Simulation summary

Calculations on SrLaBi [I4/mmm] with r2SCAN+rVV10 yield a formation enthalpy of -0.9 eV per atom.
With r²SCAN, we obtain for Ta3Si [P42/n] a formation enthalpy of -0.5 eV per atom. In experiments on it, the formation enthalpy is -154 kJ/mol (298 K).
With r²SCAN, we obtain for Zr2InC MAX phase [P6_3/mmc] a formation enthalpy of -0.8 eV per atom.
Calculations on β-YAl3 [R-3m] with r²SCAN yield a formation enthalpy of -0.5 eV per atom. In the lab, YAl3 (P63/mmc) shows a formation enthalpy of -186 kJ/mol, or -0.481 eV per atom (give or take 0.019, at 298 K, by high-temperature Calvet calorimetry).
Calculations on Ca3(BO3)P [P6_3/mmc] with r²SCAN yield a formation enthalpy of -2.6 eV per atom.
Calculations on LiRhIn2 [Fm-3m] with PBEsol yield a formation enthalpy of -0.4 eV per atom.
Calculations on NaC5H2O5N3·2H2O [P2_1/m] with HSE06 yield a formation enthalpy of -0.5 eV per atom.
With r²SCAN, we obtain for Ca4Al6O12S [I-43m] a formation enthalpy of -3.2 eV per atom.